First-principles data

We ran GAM on K2BaCd2Te4 (C2/m) (remark: doubtful: it includes the strain energy of another functional's geometry) and found that its heat of formation is -0.75 eV atom⁻¹.
When HoTlS2 (R-3m) is calculated with PBEsol+U (remark: not the ground state), the net magnetic moment μ is 0.96 μB per atom.
When the point defect Co_Ta in Ta2AlC MAX phase (P6_3/mmc) (1-in-16 replacement) is calculated with DFT-LDA, the N(E) within ~0.4 eV of EF is 0.393 states/eV per atom.
We ran r²SCAN on a neutral H interstitial in Ca2PdIn (P4/mmm) (32-atom cell) and found that its N(E) within ~0.4 eV of EF is 0.481 states/eV per atom.
We ran PET-OMat-S (machine-learned potential) on the point defect Mg_Ga^0 in Mg2Co3Ga (R-3m) (vs. pure elements, 24 atoms/cell) and found that its ΔEf is 1.34 eV.
We ran r²SCAN on the (100) surface of Ti3Pd7 (C2/m) (20.6 Å film) and found that its E_vac − EF is 3.55 eV.
We ran HSE on the point defect In_Pb (site 2 of 2) in Pb2SeTe (C2/m) (1-in-18 replacement) (remark: doubtful: the cells may differ in a second way, such as a distortion that only some of them made, so their differences needn't come from the stated change) and found that its calculated largest gap near EF is 0.259 eV. Experimentally, undoped PbSe0.5Te0.5 (alloy, Fm-3m) has a band gap of 0.3 eV (300 K, optical gap).
When the point defect Nb_Ti (site 4 of 4) in Ti8CN4 (P-4m2) (1-in-16 replacement) is calculated with r²SCAN, the ΔE_sub is 0.71 eV.
We ran HSE on the AuCu3-type USn3 (111) surface (d_slab = 10.5 Å) (remark: not the ground state; doubtful: it includes the strain energy of another functional's geometry) and found that its surface energy σ is 0.39 J/m^2.
We ran r²SCAN on the SrPtGa3 (100) surface (Cmcm) (d_slab = 9.4 Å) and found that its avg. NN distance rNN is 2.627 Å, its extent of the slab's atomic coordinates along the surface normal is 9.216 Å and its smallest interatomic separation is 2.422 Å.
When Ru substituting for Cd in zinc-blende CdTe (F-43m) (1 in 16) is calculated with HSE (remark: doubtful), the calculated largest gap near EF is 0.501 eV and the calculated HOMO-LUMO gap is 0.501 eV. When undoped CdTe (F-43m) is measured, the band gap is 1.49 eV (300 K).
When Mg2Zn3S3O2 (P1) is calculated with SCAN+rVV10, the heat of formation is -1.60 eV atom⁻¹.
We ran PBEsol+D3(BJ) on the CuClI (100) surface (P-1) (d_slab = 16.2 Å) and found that its N(E) within ~0.2 eV of EF is 0.933 states/eV per atom.
When the point defect Mg_Sb (5-fold site) in a sheet of InSb2S4F (1-in-8 replacement) is calculated with r2SCAN+D3(BJ)-ATM, the ΔE_sub is -1.58 eV.
When the (010) surface of NaNiO2 (P21/c) (9.0 Å film) is calculated with r2SCAN+rVV10, the ionisation energy is 4.22 eV.
We ran v2-sregTM on the (110) surface of CaZrIr2 (P4/mmm) (6.8 Å film) and found that its calculated E_gap is 0.00 eV.
When Sc4Ru8Ga2AlIn (I4/mmm) is calculated with PET-MAD-S 1.6 (machine-learned potential), the bulk elastic modulus is 158 GPa.
When a (001) slab of MoIr2 (~11 Å slab cut parallel to {0001} of the hexagonal parent structure, with Co occupying the outermost Ir sites) is calculated with vdW-DF2, the net magnetic moment μ is 0.30 μB per atom.
We ran GGA-PBEsol on the HfCu2Si2 (100) surface (I4/mmm) (d_slab = 3.7 Å) and found that its calculated E_gap is 0.00 eV.
We ran HSEsol on a (11-20) slab of Sc2SnN (film thickness ~10 Å, plane indexed on the ordered lattice, Al replacing the outermost Sc atoms) and found that its E_vac − EF is 4.33 eV.
When the Tl2RuCl2Br4 (110) surface (C2/m) (d_slab = 17.0 Å) is calculated with GGA-PBEsol, the E_vac − EF is 5.84 eV.
We ran r2SCAN+rVV10 on the point defect P_O (next to 2 Ir and 1 Mg) in MgIrO4 (Pnc2) (1-in-16 replacement) and found that its N(E) within ~0.4 eV of EF is 0.613 states/eV per atom.
We ran GGA-PBEsol on the point defect C_N (site 3 of 4) in Sc6InN7 (I4/mmm) (with 14.3% carbon) and found that its calculated HOMO-LUMO gap is 0.000 eV.
When the (10-11) surface of Ni2AuSn4 (R-3m) (3.6 Å film) is calculated with r²SCAN, the avg. NN distance rNN is 2.554 Å, the extent of the slab's atomic coordinates along the surface normal is 1.888 Å and the smallest interatomic separation is 2.531 Å.
We ran GGA-PBEsol on In8Al4P6SbAs5 (Cm) and found that its mixing energy relative to In4Al2P3As3 and In4Al2P3Sb3 in the P3m1 structure is 4.522 meV per atom.
When the (110) surface of AgIn4 (I4/m) (9.8 Å film) is calculated with GGA-PBEsol (remark: doubtful: the cells may differ in a second way, such as a distortion that only some of them made, so their differences needn't come from the stated change), the surface energy σ is 0.46 J/m^2.
When the (100) surface of MgCd4O5 (I-4) (11.8 Å film) is calculated with HSE, the calculated minimum vertical band gap is 0.950 eV.
We ran GGA-PBEsol on Ta3Mn3Co3AlGa2 (Imm2) and found that its heat of formation is -0.35 eV atom⁻¹.
When the (100) surface of GdRuSi (P4/nmm) (6.3 Å film) is calculated with r²SCAN, the N(E) within ~0.2 eV of EF is 0.603 states/eV per atom, the electron spin polarization in an energy window around EF is -4.85 % and the largest atomic spin magnetic moment is 6.883 Bohr magnetons.
When the point defect V_Ru^0 in CaRu2Zn2B (P4/mmm) (cell size N_atoms = 24) is calculated with r²SCAN, the N(E) within ~0.4 eV of EF is 0.575 states/eV per atom.
When a nanosheet of Sn3GeSSe7 (Cm) (2L) is calculated with HISS (remark: doubtful), the ionisation energy is 6.66 eV.
We ran GGA-PBEsol on a (10-10) slab of Ag5Al (thickness ≈ 9 Å, indexed as {11-20} in the underlying hexagonal cell) and found that its calculated E_gap is 0.00 eV.